Calculated properties

DFT-PBEsol run on PbHgSe (space group #156), with the lattice vectors of HgSnSe finished: average distance from each atom to its closest neighbor = 2.923 Å, average distance from the Pb site to its 6 nearest neighbors = 3.007 Å
hybrid DFT (HSE06) run on Al5NAs2P2 (space group #160) finished: calculated lowest direct band-gap energy E_dir = 0.670 eV, directional harmonic mean hole mass ⟨1/m_h*⟩⁻¹ = 0.326 m_e
DFT (r2SCAN) run on GaPd6Te (space group P4/mmm) finished: formation energy from the elements = -0.33 eV atom⁻¹
DFT-PBEsol run on Sn8PdAgNi4 (space group #12), biaxially strained by -1% in the (001) plane finished: volume per atom = 18.9 Å³/atom
hybrid DFT (HSE06) run on MgCu2GeS2Se2 (space group #5) finished: calculated E_g = 1.71 eV
WC run on CrKTeO6 (space group #149), 5 GPa finished: net magnetization = 0.11 μB/atom
hybrid DFT (HSE06) run on LiAs3O8 (space group #12), biaxially strained by +1.5% in the (001) plane finished: calculated E_g = 2.93 eV
DFT (r2SCAN) run on SnSi5C6 (space group R3), -3% uniaxial strain along [0001], other dimensions held finished: average distance from each atom to its closest neighbor = 1.882 Å, shortest Si nearest-neighbour distance = 1.847 Å, d_max from Si to its first coordination shell = 1.948 Å
DFT (r2SCAN) run on Al4TeSe5 (space group #5) finished: strong-absorption onset (α = 10 μm⁻¹) = 2.740 eV, spectral reflectance at 589 nm = 30.29 %, refractive index at a wavelength of 589 nm = 3.445, k (589 nm) = 0.094, refractive index at a wavelength of 193 nm = 2.265, k (193 nm) = 2.636
DFT (r2SCAN) run on HgGeBi2 (space group #122), uniaxially strained by +0.8% along [110] finished: volume per atom = 35.2 Å³/atom
PET-OMAD-S (machine-learned potential) run on CsCl-type AlPd, biaxially strained by -0.8% in the (001) plane finished: energy difference ΔE with respect to the unstrained lattice = 0.653 meV atom⁻¹, mean in-plane normal stress in the tension-positive convention = -0.969 GPa
DFT-PBEsol run on RhTiP (space group #62) finished: formation energy from the elements = -1.26 eV atom⁻¹
r2SCAN+SOC run on La3Pt3InGaSn (space group Pm), -4.5% biaxial strain in the (100) plane, other dimensions held finished: average DOS within approximately ±0.2 eV of the Fermi level = 0.505 states/eV per atom
DD-r2SCANH run on C3H9ClSi (space group P21/m), at 2 GPa finished: calculated E_g = 9.71 eV
DFT-PBEsol run on GeSi5 (space group R32) finished: formation energy from the elements = 0.02 eV atom⁻¹
DFT (r2SCAN) run on SnNd2LaO (space group #123), biaxially strained by +2% in the (001) plane (remark: doubtful: the cells may be in different spin or electronic states, so their differences needn't come from the stated change) finished: average DOS within approximately ±0.2 eV of the Fermi level = 1.373 states/eV per atom, spin polarization near E_F = 67.46 %, highest spin moment of any atom = 3.187 μB, energy difference ΔE with respect to the unstrained lattice = 19.41 meV atom⁻¹
r2SCAN+rVV10 run on CH8N4O4Te (space group #2), biaxially strained by +1% in the (100) plane finished: volume per atom = 9.2 Å³/atom
DFT-PBEsol run on Ag5Pt (space group #12) (remark: doubtful: two programs disagree under PBEsol) finished: volume per atom = 16.2 Å³/atom
DFT (r2SCAN) run on Mg6TeSe5 (space group #12) finished: volume per atom = 21.4 Å³/atom
hybrid DFT (HSE06) run on MnCa2SbO6 (space group #12), [001], [010] shear strain component = +1.2% (remark: not the ground state) finished: calculated E_g = 2.58 eV
DFT (r2SCAN) run on Ga3NAs2 (space group #119), biaxially strained by +0.8% in the (001) plane finished: volume per atom = 18.6 Å³/atom
evGW0@r2SCAN run on Au2SrGeS4 (space group #23) finished: strong-absorption onset (α = 10 μm⁻¹) = 3.393 eV, spectral reflectance at 589 nm = 22.28 %, refractive index at a wavelength of 589 nm = 2.788, k (589 nm) = 0.008, refractive index at a wavelength of 193 nm = 2.446, k (193 nm) = 1.760
DFT (r2SCAN) run on Ru9Pt (space group P-6m2) finished: calculated density = 13.35 g/cm³, average distance from each atom to its closest neighbor = 2.631 Å, cell length a = 2.715 Å, length of lattice vector c = 21.52 Å, average distance from the Pt site to its 12 nearest neighbors = 2.746 Å
DFT (r2SCAN) run on Cd2GaFe3 (space group #123), with the lattice vectors of Fe3GaAl2 (remark: doubtful: it relaxed to a cell whose proportions differ from the given one's by over 8%) finished: net magnetization = 1.13 μB/atom
PET-OMAD-S (machine-learned potential) run on GaY2Sc2Sb5 (space group #166) finished: Hill-averaged shear modulus G_H = 22.50 GPa, Hill Young's modulus E_H = 60.32 GPa, elastic constant C11 = 87.78 GPa, elastic constant C12 = 46.14 GPa, elastic constant C13 = 52.94 GPa, elastic constant C33 = 88.67 GPa
PBEsol+U run on wolframite-type nickel molybdate, up-up-down spin configuration finished: highest spin moment of any atom = 1.707 μB [expt.: NiMoO4 (C2/m): ordered moment 1.45 μB (for Ni, 1.5 K, neutron powder diffraction)]
PET-OMat-S (machine-learned potential) run on Al6In2As7P (space group #156) finished: Hill-averaged shear modulus G_H = 36.18 GPa, Hill Young's modulus E_H = 91.25 GPa, elastic constant C11 = 115.4 GPa, elastic constant C12 = 42.49 GPa, elastic constant C13 = 31.65 GPa, elastic constant C33 = 130.7 GPa
MACE-MPA-0 (machine-learned potential) run on CdAg2SiO4 (space group #82) finished: elastic constant C44 = 5.14 GPa, ν_H = 0.437, aggregate compressional wave velocity V_P = 4.093 km/s, speed of sound (shear waves, polycrystal) = 1.371 km/s, Debye temperature Θ_D from the average sound velocity = 193.2 K
DFT-PBEsol run on Ga3InB3As7 (space group #160) finished: calculated density = 5.416 g/cm³, average distance from each atom to its closest neighbor = 2.231 Å, cell length a = 3.763 Å, length of lattice vector c = 66.05 Å, average distance from the B site to its 4 nearest neighbors = 2.210 Å
MS1 run on AgSbAs (space group #198), 1 GPa finished: volume per atom = 22.2 Å³/atom
DFT (r2SCAN) run on Cu3Te2 (space group #63) finished: average DOS within approximately ±0.2 eV of the Fermi level = 0.487 states/eV per atom
r2SCAN+rVV10 run on GeBi2Te4 (space group #166), biaxially strained by +1% in the (10-10) plane finished: perpendicular strain ε_⊥ along the (10-10) normal = -0.554 %